Computed values

CoNiCu3Al5 (space group P4mm) / HSE06 / calculated band gap: 0.0 eV
PtAg3Cu4 (space group Pmm2) / AM05 / calculated band gap: 0.0 eV
Ca2PdAu3Cd2 (space group P3m1), on the lattice of Ca2PdAu3In2 / r²SCAN / calculated band gap: 0.0 eV
α-cristobalite GeO$_2$ (space group P4$_1$2$_1$2), -2.4% [110] uniaxial strain, lateral dimensions fixed / GW (G0W0@PBEsol) / calculated band gap: 6.0 eV [observed: unstrained GeO2 (rutile, P42/mnm): band gap = 4.6 eV (single crystal, spectroscopic ellipsometry)]
SrAsP$_2$ (space group P$\bar{1}$) / LDA / calculated band gap: 0.4 eV
PbZn$_2$O$_3$ (space group Immm) / MGGAC / calculated band gap: 2.0 eV
SrPdS (space group I41md) / PBEsol (remark: doubtful: the gap is so narrow that the bands may be crossed or inverted) / calculated band gap: 0.1 eV
NiWP$_2$ (space group P6$_3$/mmc) / LDA / calculated band gap: 0.0 eV
FrRb$_2$TaTe$_4$ (space group P$\bar{4}$2c), P222 ordered phase, 33% dissimilar pairs / HSE06 / calculated band gap: 2.1 eV
Ti3Au5 (space group P4/mmm) / rSCAN / calculated band gap: 0.0 eV
Ba2HfSe4 (space group I4/mmm) / HSEsol / calculated band gap: 1.1 eV
VGe$_2$ (space group P6$_2$22), (0001) plane strained biaxially by -1% / PBEsol+DMFT / calculated band gap: 0.0 eV
Fe3NiSi4 (space group R3), at 2.5 GPa / LAK / calculated band gap: 0.0 eV
Sn$_3$Si$_2$C$_3$ (space group Fmm2), using the Ge$_3$Si$_2$C$_3$ cell parameters / HSE06 / calculated band gap: 0.0 eV
Ge$_2$SSe (space group P4/mmm) / WC / calculated band gap: 0.0 eV [observed: Ge2SSe (alloy, Pnma): band gap = 1.28 eV (optical absorption)]
Sn$_4$S$_3$Se (space group Amm2) / PBE0 / calculated band gap: 1.2 eV [observed: SnS0.75Se0.25 (alloy, orthorhombic, Pnma): smallest direct gap = 1.2 eV (film, UV-Vis transmission)]
CuBSSe (space group Cc), +0.8% biaxial strain in the (100) plane / sX-LDA / calculated band gap: 2.4 eV
Hf$_3$Ge$_2$ (space group P4/mbm) / HSEsol+SOC / calculated band gap: 0.0 eV [observed: band gap = 0 eV (metallic, no gap)]
kyanite (Al$_2$SiO$_5$) (space group P$\bar{1}$) / HSE06 / calculated band gap: 7.7 eV [observed: band gap = 9.4 eV (kyanite, 300 K, normal-incidence specular reflectance)]
Fe$_2$AuCo$_2$NiGa$_2$ (space group P$\bar{4}$m2) / PBEsol+DMFT / calculated band gap: 0.0 eV
HfMo2Se8 (space group P-3m1) / PBEsol / calculated band gap: 0.3 eV
AgSbSe$_2$ (space group P4mm) / PBEsol+D3 / calculated band gap: 0.0 eV [observed: AgSbSe2 (Fm-3m): band gap = 0.58 eV (298 K)]
Ni5Ag3 (space group Cmmm) / HSE12s (remark: doubtful: it relaxed to a cell whose proportions differ from the given one's by over 8%) / calculated band gap: 0.0 eV
Ir4In3Pb3 (space group P2/m) / r²SCAN / calculated band gap: 0.0 eV